First-principles data

## CsVCl6 in F-43m
HSE06 results
remark: doubtful: two programs disagree under PBEsol
average distance from the Cs site to its 12 nearest neighbors: 3.698 Å

## Ba2PbF6 in Immm, +1.6% biaxial strain in the (010) plane, other dimensions held
SevenNet-l3i5+D3(BJ) (machine-learned potential) results
remark: without LO-TO splitting
highest optical phonon frequency at Γ: 293 1/cm

## CaLa2Zn in P4/mmm, -1.6% biaxial strain in the (100) plane
PBEsol results
density of states N(E) averaged over approximately E_F ± 0.2 eV: 1.087 states/eV per atom
elastic strain energy: 1.656 meV/atom
mean biaxial stress (tension positive): -0.595 GPa

## Hf2Ti2SSe7 in P3m1, +1% biaxial strain in the (0001) plane
rVV10 results
calculated electronic band gap: 0.00 eV

## VRuFe4 in F-43m
AM05 results
remark: doubtful: it includes the strain energy of another functional's geometry
ΔE_f: 0.08 eV/atom

## CaAsH in P2_1/m
r2SCAN results
V/N: 19.1 Å3/atom

## In2AlGaS2Se2 in Pm
rVV10 results
hole effective mass (harmonic mean over directions): 0.212 m_0
arithmetic mean of the Voigt and Reuss shear moduli: 16.11 GPa
Hill-averaged Young's modulus: 41.30 GPa
frequency of the highest optical mode at Γ in the computed cell: 367.9 1/cm
ΔE_mix vs. Pm InGaSSe and Pm InAlSSe: 4.907 meV/atom
polycrystalline Poisson's ratio ν (Hill average): 0.282

## δ-NbNi3, -0.8% biaxial strain in the (010) plane
r2SCAN results
density of states N(E) averaged over approximately E_F ± 0.2 eV: 0.630 states/eV per atom
elastic strain energy: 2.032 meV/atom
mean biaxial stress (tension positive): -3.430 GPa

## zirconium monogermanide in F-43m
HISS+SOC results
calculated electronic band gap: 0.66 eV
experiment: ZrGe (Pnma): band gap 0 eV (metallic, no gap)

## Rb6OPo2 in P-3m1
rev-vdW-DF2 results
calculated minimum direct energy gap: 0.958 eV

## CsN3 in P4/mmm
HSE06+BSE results
lowest direct exciton binding energy: 2.804 eV
E_opt (first bright exciton): 4.316 eV

## In7Sn2 in P-31m, -0.8% biaxial strain in the (11-20) plane
r2SCAN+SOC results
elastic strain energy: 0.592 meV/atom
mean biaxial stress (tension positive): -0.537 GPa

## Li2Al2S3Se in C2
r2SCAN+D3(BJ)-ATM results
remark: doubtful
hole effective mass (harmonic mean over directions): 0.759 m_0

## CrNi5 in Cmmm
OFR2 results
density of states N(E) averaged over approximately E_F ± 0.2 eV: 1.448 states/eV per atom
spin polarization near E_F: 3.14 %
max. atomic spin moment m_s: 2.132 μ_B

## MgHfIrAl in F-43m
SCAN results
hole effective mass (harmonic mean over directions): 0.589 m_0

## FrBrCl in C2/m, at 2 GPa
HSE06 results
calculated minimum direct energy gap: 3.225 eV

## AgAl4 in P-6m2
r2SCAN results
V/N: 16.2 Å3/atom

## TlRbSe in F-43m
rSCAN results
ΔE_f: -0.76 eV/atom

## L12 MnNi3 in Pm-3m, -1.6% biaxial strain in the (001) plane
r2SCAN results
lowest zone-center optical phonon frequency (negative if imaginary): 214.5 1/cm

## MgHgS2 in R-3m, +1% biaxial strain in the (0001) plane, other dimensions held
PBEsol results
remark: without LO-TO splitting
highest optical phonon frequency at Γ: 377 1/cm

## In2BAs2Sb in Imm2
r2SCAN results
lowest zone-center optical phonon frequency (negative if imaginary): 54.94 1/cm
lattice thermal conductivity (κ_xx + κ_yy + κ_zz)/3 at 300 K: 16.43 W m-1 K-1
directionally averaged lattice thermal conductivity at 300 K without isotope scattering: 16.56 W m-1 K-1

## Hg4Si3GeSe4 in Cm
r2SCAN results
remark: doubtful: the cell and its end members may not have kept one structure
ΔE_mix vs. Pmn21 HgGeSe and Pmn21 HgSiSe: -0.241 meV/atom

## Li2InGaTe4 in I-4, at 8 GPa
r2SCAN results
a-axis length: 5.975 Å
c: 11.77 Å
ρ_calc: 5.603 g/cm³
average nearest-neighbour interatomic distance: 2.544 Å
average distance from the Li site to its 4 nearest neighbors: 2.526 Å

## In3ScAl2Sb6 in Pmm2
LDA results
remark: doubtful: it includes the strain energy of another functional's geometry
ΔE_f: -0.17 eV/atom

## MgZrPdGa in F-43m
rev-vdW-DF2 results
density of states N(E) averaged over approximately E_F ± 0.2 eV: 0.412 states/eV per atom
average Fermi velocity: 5.492 10⁵ m/s

## Sc2MoB6 in P6/mmm
PET-OMAD-S (machine-learned potential) results
arithmetic mean of the Voigt and Reuss shear moduli: 201.1 GPa
Hill-averaged Young's modulus: 458.2 GPa
elastic stiffness constant C11: 532.1 GPa
elastic stiffness constant C12: 26.76 GPa
elastic stiffness constant C13: 121.4 GPa
elastic stiffness constant C33: 320.2 GPa

## NaZn2GaO4 in I-42m, +1% biaxial strain in the (110) plane
r2SCAN results
a-axis length: 4.829 Å
c: 8.468 Å
ρ_calc: 4.836 g/cm³
average nearest-neighbour interatomic distance: 1.935 Å
minimum first-shell distance around Zn: 1.988 Å
longest Zn–neighbour distance in the first coordination sphere: 1.994 Å

## tantalum monoxide in R-3m, at 16 GPa
PBEsol results
V/N: 10.3 Å3/atom
experiment: TaO (Fm-3m) at ambient pressure: volume 10.81 Å³/atom (diffraction)

## Hg3Se2Te in P3m1
Stillinger-Weber (force field) results
arithmetic mean of the Voigt and Reuss shear moduli: 16.51 GPa
Hill-averaged Young's modulus: 44.37 GPa
elastic stiffness constant C11: 70.58 GPa
elastic stiffness constant C12: 36.43 GPa
elastic stiffness constant C13: 34.39 GPa
elastic stiffness constant C33: 75.52 GPa

## NiMoO3 in R-3, -1% biaxial strain in the (0001) plane
r2SCAN results
lowest zone-center optical phonon frequency (negative if imaginary): -198.7 1/cm

## SrPt2ZnMg in I-4m2
HSE06 results
density of states N(E) averaged over approximately E_F ± 0.2 eV: 0.306 states/eV per atom

## RbSrCO3F in P-6m2
HSE06+BSE results
lowest direct exciton binding energy: 2.026 eV
refractive index at 589 nm including excitonic effects: 1.613